Calculated properties

TiBrCl (C2/m, No. 12) by r²SCAN → ρ 3.79 g/cm3, E_hull (compound itself excluded from the hull) -2 meV atom⁻¹, cohesive energy E_c 4.02 eV/atom
Tm5MgAl2 (Fmmm, No. 69) by a learned potential, on a structure that the potential relaxed and DFT didn't → V_MLIP (MLIP-relaxed geometry, not DFT-relaxed) 25.68 Å3/atom, MLIP formation energy (MLIP-relaxed structure, no DFT relaxation) -0.195 eV/atom, ΔE_MLIP vs. competing phases (MLIP-relaxed, not DFT-relaxed) 60 meV atom⁻¹
Ni3Sn-type ZrNi3 by PBE → volume 13.2 Å3/atom; vs observed: volume 13.13 Å³/atom (diffraction)
rutile-type osmium dioxide by PBE → ρ 11.33 g/cm3, E_hull (compound itself excluded from the hull) 2 meV atom⁻¹, cohesive energy E_c 5.78 eV/atom, electronic DOS g(E_F) 0.47 per eV per atom; vs observed: density 11.37 g/cm³ (294.55 K, brown form), cohesive energy 5.47 eV per atom (heats of formation)
UB2O6 (C2) by r²SCAN+rVV10 → bulk modulus B_0 56 GPa
Ni2OF3 (Amm2, No. 38) by r²SCAN+U → volume 11.0 Å3/atom
CsNi3Se2S2 (P-3m1, No. 164) by PBE → calculated energy band gap 0.00 eV
Ce3Co2Pd2P4 (Immm, No. 71) by r²SCAN → net magnetic moment μ 0.12 μB/atom
ScPtSi (P-62m, No. 189) by r²SCAN → calculated energy band gap 0.00 eV
Hf2Sn2Se5S (Pmn21) by HSE06+D3 → volume 24.8 Å3/atom
KOs2O5F (I4_1md, No. 109) by r²SCAN+rVV10 → max. AM spin splitting 0.41 eV, average altermagnetic (AM) splitting of opposite-spin bands 0.089 eV, energy by which the lowest altermagnetic ordering is favored over its best non-AM competitor 92.2 meV per magnetic atom
YCo5 (Cmmm, No. 65) by r²SCAN → ρ 7.66 g/cm3, E_hull (compound itself excluded from the hull) 14 meV atom⁻¹, cohesive energy E_c 4.71 eV/atom, electronic DOS g(E_F) 0.82 per eV per atom; vs observed: YCo5 (hexagonal, P6/mmm): density 7.59 g/cm³
Fe2P-type Mn2P (P-62m) by r²SCAN (remark: the magnetic order is undecided) → highest magnetic moment on any atom 3.47 μB, μ_0M_s 1.29 T, magnitude of the spin polarization at the Fermi level 33 %, energy of the lowest non-ferromagnetic order relative to the ferromagnetic state -26 meV per magnetic atom; vs observed: ordered moment 1.68 μB (hexagonal, for Mn, 4.2 K, Mn II site)
Tl2Hg3S4 (C2/c, No. 15) by r²SCAN+rVV10 → calculated E_g^dir 1.98 eV
Rb3Sn2HO3 (P-3m1, No. 164) by HSE06 → calculated energy band gap 2.54 eV
La3Ti4O12 (Amm2) by r²SCAN → net magnetic moment μ 0.00 μB/atom
BaHgAl (Pnma, No. 62) by LDA → E_form -0.45 eV/atom
K2Cu3FeS4 (P4_2/nnm, No. 134) by r²SCAN → ρ 3.88 g/cm3, E_hull (compound itself excluded from the hull) -37 meV atom⁻¹, cohesive energy E_c 3.80 eV/atom
KAgFe2O4 (P-3m1) by r²SCAN+U → ρ 5.35 g/cm3, E_hull (compound itself excluded from the hull) 64 meV atom⁻¹
Rb3NiO2(TeO3) (P-1) by r²SCAN → highest magnetic moment on any atom 0.70 μB, μ_0M_s 0.05 T, energy of the lowest non-ferromagnetic order relative to the ferromagnetic state 0.0 meV per magnetic atom
LiAg2IrF6 (R-3, No. 148), gap: HSE06, wavelength: 589, thickness: 500 by r²SCAN with independent particles and HSE06's gap, at long wavelengths → static refractive index in the independent-particle approximation 1.74, long-wavelength birefringence in the independent-particle approximation 0.006
KPt3O6 (Cmmm, No. 65) by r²SCAN → calculated energy band gap 0.00 eV
Sr2CoPoO6 (P2_1/c, No. 14) by r²SCAN+U → volume 13.4 Å3/atom
Ti5S8 (C2/m) by r²SCAN → ρ 3.49 g/cm3, E_hull (compound itself excluded from the hull) 1 meV atom⁻¹, cohesive energy E_c 5.23 eV/atom, electronic DOS g(E_F) 0.47 per eV per atom
calcium magnesium nitride (P-3m1, No. 164) by HSE06, on r²SCAN+rVV10's cells → HSE06 energy gap variation ΔE_g upon 1% in-plane stretching -105 meV
Cu2ZnO2 (I-42d, No. 122) by r²SCAN → net magnetic moment μ 0.00 μB/atom
Na3AlCr2O6 (C2/m, No. 12) by r²SCAN+U → net magnetic moment μ 0.00 μB/atom
Mn2CoNi (Pm-3m, No. 221) by r²SCAN → volume 12.0 Å3/atom
UFeSi2 (Pnma) by r²SCAN → highest magnetic moment on any atom 2.08 μB, μ_0M_s 0.00 T, magnitude of the spin polarization at the Fermi level 0.0 %, energy of the lowest non-ferromagnetic order relative to the ferromagnetic state -13 meV per magnetic atom
ScTeBr (R3m, No. 160) by r²SCAN+rVV10 → volume 30.5 Å3/atom
RbIF6 (Fm-3m) by r²SCAN → net magnetic moment μ 0.00 μB/atom
MnTiO2F2 (Pmmm, No. 47) by r²SCAN+U → G-modulus 57 GPa, modulus of elasticity in tension 150 GPa